Computed values

In the lab, CdS (P63mc) shows a volume of 25.12 Å³/atom (diffraction). We ran AM05 on greenockite (cadmium sulfide) and found that its volume is 25.1 A^3/atom.

When Bi₂OS₂ (P4/nmm) is calculated with PET-OMat-S+D3(BJ) (machine-learned potential), the volume is 21.6 A^3/atom.

When BaCaZr₂O₆ (Cmcm) is calculated with MACE-MPA-0 (machine-learned potential), the volume is 14.5 A^3/atom.

When CsCl-type MgSc (-1% uniaxial deformation along [110]) is calculated with r2SCAN+rVV10, the volume is 23.0 A^3/atom.

When InB5N5P (P3m1) is calculated with r2SCAN+D3(BJ), the volume is 9.8 A^3/atom.

When Zr₂RuNb₂N₅ (R3m) is calculated with PET-OMAD-S (machine-learned potential), the volume is 10.7 A^3/atom.

We ran PBE on Ta2TiC3 (P-3m1) and found that its volume is 10.9 A^3/atom.

When Ti₂WSi₂Ge₄ (C2) (+2.4% uniaxial deformation along [010]) is calculated with r2SCAN, the volume is 15.1 A^3/atom.